At the r²SCAN level, matlockite-type BaFI (space group P4/nmm) (-2.25% uniaxial strain along [110]) (remark: doubtful: it relaxed to a cell whose proportions differ from the given one's by over 8%) shows an average electron effective mass of 0.48 m_0.
According to r²SCAN, cubic indium phosphide (space group F4̄3m, no. 216) has a bulk modulus B of 67 GPa. As measured, it has a bulk modulus of 72.9 GPa.
At the GW (G₀W₀@PBEsol) level, HfZrTi₂O₈ (space group P4̄m2, no. 115) shows a theoretical minimum direct band gap of 4.228 eV.
At the SCAN level, InSbO2S2 (space group Cmmm) shows a theoretical band-gap energy of 0.00 eV.
At the LDA level, VW₂MoS₈ (space group P3m1, no. 156) (in the unit cell of TaW₂MoS₈) shows a DOS near E_F (about ±0.4 eV) of 0.205 states/eV per atom, a spin polarization around the Fermi energy of -6.83 % and a highest spin moment of any atom of 0.307 Bohr magnetons.
According to PBEsol, silver(III) oxide (space group Fdd2, no. 43) has a volume per atom of 12.3 A^3/atom. Measurements on it find a volume of 12.36 Å³/atom (diffraction).
At the PBE level, Li2PCl5 (space group I4/m) shows a theoretical band-gap energy of 0.50 eV.
At the SevenNet-l3i5 (machine-learned potential) level, BaHfZn₂ (space group P4/mmm, no. 123) (+2% [110] uniaxial strain) (remark: doubtful: it relaxed to a cell whose proportions differ from the given one's by over 8%) shows a minimum optical phonon frequency ω_min at the Γ point (imaginary modes negative) of 58.67 cm^-1.
According to MACE-MPA-0 (machine-learned potential), OsCoNiSi₆ (space group Imm2, no. 44) has an E_form of -0.36 eV per atom.
According to PBE, TiNb₂TaO₈ (space group Pm, no. 6) has a lattice parameter a of 4.856 angstrom, a unit-cell parameter b of 2.973 angstrom, a unit cell dimension c of 9.734 angstrom, a density of 6.412 g/cm^3, a mean nearest-neighbour distance of 1.994 angstrom and an angle β between the conventional lattice vectors a and c of 90.82 °.
At the PBE level, dhcp Al (space group P63/mmc) (remark: without LO-TO splitting) shows a top zone-centre optical mode of 314 cm^-1.
At the PET-MAD-S 1.6 (machine-learned potential) level, Sn₂SSe₂Te (space group P3m1, no. 156) (remark: doubtful: it includes the strain energy of another functional's geometry) shows an E_form of -0.09 eV per atom.
At the LDA level, AlIn₃SbP₃ (space group R3m, no. 160) (remark: doubtful: it includes the strain energy of another functional's geometry) shows an E_form of -0.22 eV per atom.
At the PBE level, IrPdSi₂ (space group Pmm2, no. 25) shows a bulk modulus B of 191 GPa.
At the HSE06@PBE level, CdSnO₂ (space group P2₁/m, no. 11) (at 12 gigapascals) shows a theoretical minimum direct band gap of 0.998 eV.
At the LDA level, GeSb₂Se₄ (space group R3̄m, no. 166) ([112̄0], [0001] shear strain component = +2.25%) (remark: doubtful) shows a DOS near E_F (about ±0.2 eV) of 0.301 states/eV per atom.
At the LDA level, In₄GeO₈ (space group C2/m, no. 12) (remark: doubtful: it includes the strain energy of another functional's geometry) shows an E_form of -1.80 eV per atom.
At the HSE06@PBE level, ZnSiN2 (space group R3m) (at 6 GPa) shows a theoretical band-gap energy of 2.36 eV.
According to LDA (VWN), PtPdSi₂ (space group Pmn2₁, no. 31) (in the unit cell of PtNiSi₂) has a DOS near E_F (about ±0.2 eV) of 0.203 states/eV per atom.
At the r²SCAN level, rhombohedral LaGaO3 (space group R-3c) shows an E_form of -2.97 eV per atom.
At the revPBE level, ordered Ge₀.₅Si₀.₅O₂ (space group Cmmm, no. 65) shows a theoretical band-gap energy of 2.76 eV.
According to PBEsol, NaH₂As₃O₉ (space group P1̄, no. 2) (biaxially strained by +0.5% in the (001) plane) has a longest center-to-vertex distance in the O coordination polyhedron of 1.866 angstrom and an ε_zz (z normal to the (001) plane) of -0.417 %.
According to revTPSS, tantalum pentoxide (space group Cmmm, no. 65) (-2.4% [001] uniaxial strain, lateral dimensions fixed) has a theoretical band-gap energy of 2.27 eV. As measured, unstrained Ta2O5 (phase not stated) has a band gap of 3.9 eV.
At the PBE level, BaSrMg₄As₄ (space group P3̄m1, no. 164) shows a volume per atom of 26.5 A^3/atom.